DFT results

* AgCu6O8 (space group Pmn21): r²SCAN volume 12 Å³/atom
* GaSe₂ (gallium selenide) (space group P1̄): r2SCAN+rVV10 formation energy -0.5 eV/atom
* TaTe₂ (tantalum telluride) (space group R3m): r2SCAN+D4 volume 28 Å³/atom; vs measured: TaTe2 (C2/m): volume 26.32 Å³/atom (diffraction)
* Na₃AlTe₃ (sodium aluminum telluride) (space group P2₁/c): r2SCAN+rVV10 volume 31 Å³/atom; vs measured: volume 31.50 Å³/atom (diffraction)